Simulation summary

* Zn₄HfGeSi₂N₈ [No. 1]: vdW-DF-cx E_form -0.97 eV atom⁻¹
* TaRu2Al [P4/mmm]: DFT (PBE) E_form -0.66 eV atom⁻¹
* Sn₃TiS₄Se₄ [No. 156]: PET-MAD-S 1.6+D3(BJ) (machine-learned potential) volume 23.5 Å³/atom
* CdPb₄Se₅ [No. 119]: PET-MAD-S 1.6 (machine-learned potential) (remark: without LO-TO splitting) highest phonon wavenumber at q = 0 (without LO–TO splitting) 178 cm⁻¹
* PtAg₂Au₃ [No. 99]: DFT-LDA DOS at the Fermi level 0.346 states/eV per atom
* LiYAgP₂ [No. 47]: PET-MAD-S 1.6 (machine-learned potential) (remark: doubtful: it relaxed to a cell whose proportions differ from the given one's by over 8%) lowest ω_opt(Γ) (< 0 if imaginary) 80.93 cm⁻¹
* zirconium disulfide (ZrS₂), two-dimensional crystal, biaxial strain ε∥ = +0.75%: DFT-LDA E_strained − E_unstrained 0.888 meV atom⁻¹, average in-plane stress (tensile positive) 0.707 N/m
* ordered SrHf₀.₅Ti₀.₅O₃ [No. 87]: PW91 (remark: doubtful) conduction-band effective mass 0.81 m0
* Ge3N4 [I-43d]: DFT-LDA incompressibility 204 GPa; vs experiment: Ge3N4 (γ, Fd-3m): bulk modulus = 296 GPa
* Fe₃AlO₆ [No. 146]: DFT (PBE) unit-cell parameter a 4.975 Å, cell parameter along the c axis 13.71 Å, mass per unit volume 4.924 g cm⁻³, mean NN distance 1.913 Å, shortest bond length from Al to its first coordination sphere 1.886 Å, largest Al–ligand distance in the first coordination shell 1.981 Å
* Zr₂V [No. 187]: PW91 volume 20.0 Å³/atom
* CoNiSi₄ [No. 166], uniaxial [11̄00] strain of +1%: DFT (PBEsol) volume 12.7 Å³/atom
* ordered Hg₀.₅Zn₀.₅S₀.₅Se₀.₅ [No. 156], -3% biaxial strain parallel to (0001): DFT (PBE) relative change in the (0001) interplanar spacing 2.195 %
* ordered MoS₁.₅Se₀.₅ [No. 156]: GFN1-xTB (tight binding) (remark: doubtful: it relaxed to a cell whose proportions differ from the given one's by over 8%) conduction-band effective mass 0.81 m0
* RbInSiO₄ [No. 173]: MACE-MPA-0 (machine-learned potential) lowest ω_opt(Γ) (< 0 if imaginary) -27.92 cm⁻¹
* barium triselenide (BaSe₃) [No. 113]: DFT (PBEsol) (remark: without LO-TO splitting) highest phonon wavenumber at q = 0 (without LO–TO splitting) 243 cm⁻¹
* RbAgCuBr₄ [No. 129]: DFT (PBEsol) volume 34.0 Å³/atom
* ditungsten boride (W₂B) [No. 140]: DFT-LDA volume 11.9 Å³/atom; vs experiment: volume = 12.26 Å³/atom (diffraction)
* ordered Ba₀.₅Ca₀.₅Hf₀.₅Zr₀.₅O₃ [No. 82]: MACE-MPA-0 (machine-learned potential) volume 14.2 Å³/atom
* Sb2S5 [C2/m]: DFT (PBEsol) average nearest-neighbor distance at the 6-coordinate Sb site 2.719 Å
* L12 scandium trialuminide: DFT (PBE) (remark: doubtful) average band velocity magnitude at EF 7.211 10⁵ m/s
* LuGaO3 [C2/m]: DFT (PBE) unit-cell parameter a 11.43 Å, cell length b 3.248 Å, cell parameter along the c axis 7.001 Å, mass per unit volume 7.749 g cm⁻³, mean NN distance 2.015 Å, conventional-cell β 105.2 degrees; vs experiment: LuGaO3 (phase not stated): density = 8.8 g/cm³
* MgTiB₄ [No. 47]: DFT (PBEsol) volume 8.8 Å³/atom
* Ti₃WAl₈ [No. 38]: DFT-LDA (remark: doubtful: it includes the strain energy of another functional's geometry) E_form -0.35 eV atom⁻¹
* CuAu-ordered GaP₀.₅As₀.₅ [No. 115], uniaxial [001] strain of +1%: PBE+D3(BJ) E_strained − E_unstrained 0.586 meV atom⁻¹, applied uniaxial stress (σ > 0 for tension) 0.875 GPa
* rhodochrosite (MnCO3) [R-3c]: DFT (PBEsol) volume 10.0 Å³/atom; vs experiment: volume = 10.29 Å³/atom (295 K, diffraction)
* BaHfFe₂Si₂ [No. 99]: SevenNet-0 (machine-learned potential) E_form -0.40 eV atom⁻¹
* CdSnAs2 [P-4m2]: DFT (PBEsol) incompressibility 55 GPa
* NbSeTe, two-dimensional crystal, biaxial strain ε∥ = +2%: DFT (PBE) mean density of states in a window of roughly ±0.2 eV centred on EF 0.964 states/eV per atom
* titanium dibromide (TiBr₂), two-dimensional crystal, uniaxial Δa/a0 = +2.4% at fixed transverse dimensions, with a the shortest lattice vector: HSE06 hybrid DFT theoretical energy band gap 0.66 eV
* double perovskite Ba₂CoMoO₆: r2SCAN meta-GGA mean density of states in a window of roughly ±0.2 eV centred on EF 0.463 states/eV per atom, spin polarization near EF -100 %, maximum atom-resolved spin moment 2.645 μ_B; vs experiment: ordered moment = 2 μB (for Co, 4 K, neutron diffraction)
* Mo3ReS4Se4 [P3m1], +1% biaxial strain in the (0001) plane: PBE+D3(BJ) relative change in the (0001) interplanar spacing -0.575 %